Computed values

[HSE06] KV₃O₈ (space group P2₁/m, No. 11): theoretical electronic band gap = 3.5 eV; vs lab value: band gap 1.91 eV (powder, diffuse reflectance)
[r²SCAN] BaPt3Al5 (space group Cmcm): unscreened Drude plasma frequency ħω_p = 4.38 eV, lowest unscreened intraband plasma energy over electric-field directions = 2.40 eV, energy of the lowest plasmon mode = 13.09 eV, localised surface plasmon Q factor (−ε1/ε2) for 633 nm light = 0.80, percentage of solar radiation absorbed by an opaque slab = 38 %, luminous transmittance T_lum for a 10 nm thin film = 42 %
[r²SCAN] CaGa₂TeO₆ (space group C2/c, No. 15): me* (DOS) = 3.3 mₑ, effective density of states for electrons at T = 300 K = 1.5e+20 cm^-3, spacing of the two lowest CBs = 0.63 eV, hole effective mass mh* = 3.9 mₑ, hole DOS mass mdh = 9.4 mₑ, effective density of states in the valence band at 300 K = 7.2e+20 cm^-3
[r²SCAN] K₂SiTe₃O₁₂ (space group R3̄m, No. 166): Te 5p orbital occupancy per atom = 1.3, mean energy of the filled tellurium 5p states measured from the valence band edge = -6.18 eV, O 2p orbital occupancy per atom = 5.1, mean energy of the filled oxygen 2p states measured from the valence band edge = -2.81 eV